DFT results

When the (112) surface plane of lithium europium hafnium fluoride (Li2EuHfF8) (#82) is calculated with r2SCAN, the surface energy σ is 0.51 J/m2.

When lanthanum ruthenium aluminum boride (LaRu2Al2B) (#123) is calculated with Meep, on r2SCAN, the ER of the wire-grid polarizer (WGP) at 365 nm is 26.7 dB and the wire-grid transmission for the passed polarisation at 365 nm is 65 %.

When Si5C2N4 (#8) (temperature: 300, grain: 20) is calculated with Boltzmann equation in PET-MAD, on a structure that the potential relaxed and DFT didn't, the directionally averaged lattice contribution to the thermal conductivity at 300 K (MLFF + BTE) is 201.66 W m-1 K-1, the largest eigenvalue of the κl tensor at 300 K (MLIP + BTE) is 212.07 W m-1 K-1, the Boltzmann-transport lattice thermal conductivity κl along the poorest-conducting direction at 300 K from a machine-learned force field is 195.99 W m-1 K-1, the ratio of κL along the most conductive direction to that along the least conductive at 300 K (Boltzmann transport, ML interatomic potential) is 1.08, the average lattice thermal conductivity without isotope scattering at 300 K from the Boltzmann transport equation with a machine-learned interatomic potential is 211.22 W m-1 K-1 and the mode-averaged relative phonon linewidth ⟨Γ/ω⟩ (MLFF + BTE, 300 K) is 0.15 %.

When BS (R-3m) is calculated with rev-vdW-DF2, the calculated band gap is 2.02 eV. When BS (rhombohedral layered r-BS, R-3m) is measured, the band gap is 3.1 eV (powder, 300 K, UV-visible absorption spectroscopy).

We ran r2SCAN with the coupling to phonons on LiCu intermetallic (#166) (spin-orbit: if heavy) and found that its Sommerfeld coefficient γ (r2SCAN, SOC-corrected where applicable) is 2.13 mJ/(mol K²).

When vanadium molybdenum oxide (V2Mo2O11) (#44) is calculated with r2SCAN, the high-frequency dielectric constant ε∞ is 5.19.

When lithium zinc indium sulfide (LiZn2InS4) (#121) is calculated with TASK, the excess of the minimum direct energy gap over Eg (DFT, TASK functional) is 0.00 eV.

We ran r2SCAN on Mg2PbN (R-3m) and found that its phonon-limited resistivity at 300 K along the most conductive direction (r2SCAN) is 19.30 μΩ-cm, its ρ_max/ρ_min over crystal directions in r2SCAN is 7.43, its phonon contribution to the resistivity at 77 K (Ziman formula, r2SCAN meta-GGA) is 6.12 μΩ-cm, its temperature coefficient of the phonon-limited resistivity at 300 K in r2SCAN is 0.345 % per K, its r2SCAN Drude scattering time τ at 300 K is 5.1 fs and its Drude plasma frequency calculated with r2SCAN is 5.97 eV.